With r2SCAN, we obtain for Ba3Si6N2O12 (P-3) (-1% uniaxial strain along [1-100]) a cell parameter a of 7.470 angstrom, a c of 6.501 angstrom, a volumetric mass density of 4.202 g cm⁻³, a nearest-neighbor distance averaged over all atoms of 1.772 angstrom, a d_min(Si–first shell) of 1.588 angstrom and a first-shell Si bond distance (max.) of 1.732 angstrom. In the lab, unstrained Ba3Si6N2O12 (P-3) shows a = 7.522, c = 6.468 Å (X-ray diffraction).